Experimentally, YOCl (P4/nmm) has a = 3.903, c = 6.597 Å (PbFCl type). PbFCl-type YOCl was studied in PBE, where its ρ$_{calc}$ equals 4.515 g/cm^3, its average nearest-neighbor distance ⟨d$_{NN}$⟩ equals 2.531 Å, its lattice parameter along the a axis equals 3.909 Å, its c-axis length equals 6.755 Å and its average distance from the Y site to its 4 nearest neighbors equals 2.251 Å. Within PBE, Ni2Cu9As3 (Amm2) is found to have a largest local spin magnetic moment μ$_{spin}$ of 0.000 Bohr magnetons. Within RPBE, Zr$_{3}$Mo$_{3}$GaSn (R3, rhombohedral) (at 9 GPa) is found to have an average DOS within approximately ±0.2 eV of the Fermi level of 1.055 states/eV per atom. Rb$_{2}$Ni$_{3}$S$_{4}$ (Fmmm, orthorhombic) (-1.5% uniaxial strain along [010]) was studied in PBEsol, where its distance from S to its farthest first-shell neighbor equals 2.187 Å and its average Poisson strain equals 0.553 %. Within LAK, Hf$_{4}$AgZnAl$_{6}$ (C2/m, monoclinic) (remark: doubtful: it includes the strain energy of another functional's geometry) is found to have a formation energy per atom of -0.41 eV atom⁻¹. Within rSCAN, LiPSe$_{2}$ (C2/m, monoclinic) is found to have a computed lowest direct band-gap energy E$_{dir}$ of 0.233 eV. Measurements on unstrained SiC (P63mc) find a volume of 10.34 Å³/atom (diffraction). 2H-SiC (+2.4% biaxial strain in the (10-10) plane) was studied in PBEsol, where its atomic volume equals 10.8 Å^3/atom. ordered Ga$_{0.4}$Al$_{0.6}$As$_{0.6}$Sb$_{0.4}$ (R3m, rhombohedral) (+2% biaxial strain in the (11-20) plane) was studied in PBEsol, where its lattice parameter along the a axis equals 4.202 Å, its c-axis length equals 51.95 Å, its ρ$_{calc}$ equals 4.390 g/cm^3, its average nearest-neighbor distance ⟨d$_{NN}$⟩ equals 2.535 Å, its minimum distance from As to its nearest neighbors equals 2.488 Å and its distance from As to its farthest first-shell neighbor equals 2.556 Å. Experimentally, unstrained AlSb (F-43m) has a volume of 28.86 Å³/atom (diffraction). wurtzite AlSb (+2% biaxial strain in the (10-10) plane) was studied in PET-OMat-S (machine-learned potential), where its atomic volume equals 31.1 Å^3/atom. Experimentally, Sr2CrReO6 (Fm-3m) has a saturation moment per atom of 0.129 μB (film, magnetometry). Within PBEsol, cubic double perovskite Sr$_{2}$CrReO$_{6}$ (-2.4% biaxial strain in the (111) plane) (remark: doubtful) is found to have a net magnetic moment μ of 0.10 Bohr magnetons per atom. Within SevenNet-l3i5 (machine-learned potential), CsTlSnF$_{6}$ (P3m1, trigonal) is found to have an atomic volume of 20.9 Å^3/atom. Within PBE0, ordered AlTe$_{0.25}$Se$_{0.5}$S$_{0.25}$ (P3m1, trigonal) (on the lattice of Ga4TeSe2S) is found to have a computed lowest direct band-gap energy E$_{dir}$ of 2.816 eV. Within PBE, ordered Sc$_{0.75}$In$_{0.25}$N (C2/m, monoclinic) is found to have a lowest optical-branch frequency at the BZ center (negative for an imaginary mode) of 128.8 cm-1, a mean clamped-ion dielectric constant of 9.673 and a directionally averaged long-wavelength refractive index of 3.110. L21 Co$_{2}$FeIn was studied in PBE, where its incompressibility equals 160 GPa. Within PBE, Mn$_{3}$Co$_{2}$Ni (P4/mmm, tetragonal) is found to have a net magnetic moment μ of 2.15 Bohr magnetons per atom. Within PBE, Mn$_{2}$FeGe (Ama2, orthorhombic) (-1.5% uniaxial strain along [001]) is found to have an atomic volume of 11.9 Å^3/atom. Within PBE+U, K$_{2}$Mn$_{3}$O$_{4}$ (C2/c, monoclinic) is found to have a lattice parameter along the a axis of 15.31 Å, a b lattice parameter of 6.674 Å, a c-axis length of 5.949 Å and an interaxial angle β in the conventional cell of 103.9 deg. Within WC, B2 CoGa (Pm-3m, cubic) (+1.6% uniaxial strain along [111]) is found to have a computed band gap of 0.00 eV. ordered In$_{0.4}$Ga$_{0.4}$Al$_{0.2}$N (R3m, rhombohedral) was studied in PET-OMat-S (machine-learned potential), where its atomic volume equals 13.2 Å^3/atom. Within GFN1-xTB (tight binding), ordered InP$_{0.5}$As$_{0.5}$ (R3m, rhombohedral) (-1.5% biaxial strain in the (0001) plane) is found to have an elastic strain energy of 3.826 meV per atom and an average in-plane stress (tensile positive) of -1.513 GPa. LaAl2Ge2 (P-3m1) (+0.75% biaxial strain in the (0001) plane) was studied in PET-MAD-S 1.6 (machine-learned potential) (remark: without LO-TO splitting), where its highest optical phonon frequency at Γ equals 286 cm-1. Within PET-MAD-S 1.6 (machine-learned potential), C15 SrPd$_{2}$ (on the lattice of CaPd2) is found to have a modulus of rigidity (Hill average) of 39.41 GPa, a polycrystalline Young's modulus (Hill) of 106.1 GPa, a C11 of 152.5 GPa, a C12 of 96.84 GPa, a C44 of 49.77 GPa and a polycrystalline Poisson's ratio ν (Hill average) of 0.347. Within PBE, CaFe$_{2}$Ag$_{3}$Al$_{6}$ (P6/mmm, hexagonal) is found to have a net magnetic moment μ of 0.27 Bohr magnetons per atom. PtPdSe$_{4}$ (P2/m, monoclinic) (on the lattice of PtPdTe4) was studied in rev-vdW-DF2, where its average DOS within approximately ±0.2 eV of the Fermi level equals 0.365 states/eV per atom.